Calculated properties

PbTiO3 (lead titanium oxide) (Amm2, #38)
functional: PBEsol
calculated smallest direct gap: 2.577 eV

Na2In2S3 (C2/m, #12), -0.8% (010) biaxial strain
functional: PBE
longest distance from In to its first shell of neighbours: 2.757 Å
strain normal to the (010) plane: 0.448 %

Ni2OSI2 (Pmm2, #25)
functional: rev-vdW-DF2
volume: 21.1 Å³/atom

Mo2PtAg (Pmm2, #25), [001] axis strained uniaxially by -2%
functional: PBE
volume: 15.7 Å³/atom

SiC (carborundum) (C2, #5)
functional: r2SCAN
energy of formation: 0.46 eV/atom
experiment: SiC (cubic, F-43m): formation enthalpy = -66.9 kJ/mol, or -0.347 eV/atom (298 K)

Pt3PdGeSi3 (Pm, #6), +2% uniaxial deformation along [010], cell otherwise fixed
functional: r2SCAN
mean distance to the nearest neighbour: 2.437 Å
shortest distance from Pt to its first shell of neighbours: 2.413 Å
longest distance from Pt to its first shell of neighbours: 3.050 Å

LiRuF6 (R-3, #148)
functional: PBE
largest spin moment on one atom: 2.088 μB

cubic perovskite strontium titanium oxide, [111] axis strained uniaxially by -1.2%
functional: PBE+U
volume: 12.2 Å³/atom
experiment: unstrained SrTiO3 (Pm-3m): volume = 11.85 Å³/atom (diffraction)

In3NP2 (Pm, #6)
functional: PBEsol
volume: 21.6 Å³/atom

SrCu2Ge2 (I4/mmm, #139)
functional: PBEsol
resistivity times mean free path, ρλ (along c): 10.09 10⁻¹⁶ Ω m²

MoCl (R-3m, #166)
functional: vdW-DF-C09
volume: 17.0 Å³/atom

Na2ZnSnO4 (C2221, #20)
functional: MACE-MPA-0+D3(BJ) (machine-learned potential)
energy of formation: -1.75 eV/atom

HfMoN2 (P-3m1, #164), +1.6% (11-20) biaxial strain
functional: PBE
volume: 11.2 Å³/atom

Cs2Pb2Cl3Br3 (Pmm2, #25)
functional: PET-MAD-S 1.6+D3(BJ) (machine-learned potential)
remark: without LO-TO splitting
top optical phonon: 233 cm-1

MgZnO2 (P-4m2, #115), -1.2% (100) biaxial strain
functional: HSE06@PBE
calculated band gap: 3.61 eV
experiment: Mg0.5Zn0.5O (alloy): band gap = 4.5 eV (film, metastable solid solution)

In3GaO6 (R3, #146)
functional: PBEsol
lattice constant a: 5.392 Å
lattice constant c: 14.23 Å
density: 7.092 g/cm³
mean distance to the nearest neighbour: 2.050 Å

La2RuAlO6 (I4/m, #87)
functional: LDA+U
net moment: 0.10 μB/atom

RuCoSi4 (P4/mmm, #123)
functional: r2SCAN
density of states within about 0.2 eV of the Fermi level: 0.357 states/eV per atom

CeNi4Cd (F-43m), +0.75% uniaxial strain along [001]
functional: PET-OMat-S (machine-learned potential)
remark: without LO-TO splitting
top optical phonon: 286 cm-1

MgO (magnesium monoxide), [111] axis strained uniaxially by +3%
functional: WC
hole mass (harmonic mean over directions): 0.848 m_e

Ni3Al4 (C2/m, #12), +1.2% (100) biaxial strain
functional: PBEsol
longest distance from Ni to its first shell of neighbours: 2.503 Å
strain normal to the (100) plane: -1.965 %

Sn3SiGe4 (Cm)
functional: PBEsol
volume: 26.8 Å³/atom

Mg4TeSe3 (R3m, #160)
functional: PBEsol
energy of formation: -1.10 eV/atom

Se (elemental selenium) (Pbam, #55)
functional: HSE06+D3(BJ)
calculated band gap: 0.00 eV
experiment: Se (P3121): band gap = 1.74 eV